compound & symmetry & case & functional & remark & result & experiment \\
\hline
NbPtTe$_4$ & P2/m, monoclinic & under 4.5 GPa pressure & PBE+D3(BJ) & - & density of states within about 0.2 eV of the Fermi energy 0.633 states/eV per atom & - \\
rock-salt YTe & - & - & revPBE & - & density of states within about 0.2 eV of the Fermi energy 0.617 states/eV per atom; average Fermi velocity 7.467 10⁵ m/s; relative total energy (P$\bar{6}$m2 phase taken as zero) -8.01 meV per atom & - \\
ilmenite-type LiTaO$_3$ & - & - & revPBE & - & ΔH$_f$ -2.63 eV per atom & LiTaO3 (rhombohedral, R3c): formation enthalpy -1416 kJ/mol (powder, 298 K, oxide melt solution calorimetry with thermochemical cycle) \\
Fe2OS & R3m & - & GGA-PBE & - & atomic volume 11.7 Å³ per atom & - \\
ZnSiPAs & P3m1 & - & GGA-PBEsol & - & bulk modulus B$_0$ 74 GPa & - \\
Hf2TiNbO8 & P2/m & - & GGA-PBE & - & magnetic moment per atom 0.03 μ_B/atom & - \\
10H-ZnS & P6$_3$mc, hexagonal & +1% (0001) biaxial strain & GGA-PBEsol & - & m$_e$* 0.17 m_0 & unstrained ZnS (phase not stated): electron mass 0.28 m_e (300 K) \\
ordered CuIn$_{0.5}$Ga$_{0.5}$O$_2$ & P$\bar{3}$m1, trigonal & - & LDA & - & atomic volume 12.1 Å³ per atom & - \\
SnBiVO$_5$ & P$\bar{1}$, triclinic & - & PBE+U & - & magnetic moment per atom 0.00 μ_B/atom & - \\
pyrite CuS$_2$ & - & initial space group Pbca & LDA & - & density of states within about 0.4 eV of the Fermi energy 0.473 states/eV per atom & - \\
CdInGaSe4 & I-4 & -1.5% biaxial strain in the (110) plane & GGA-PBE & - & m$_e$* 0.12 m_0 & - \\
ordered MgSn$_{0.75}$Si$_{0.25}$N$_2$ & P3m1, trigonal & - & MS2 & doubtful: it includes the strain energy of another functional's geometry & ΔH$_f$ -0.48 eV per atom & - \\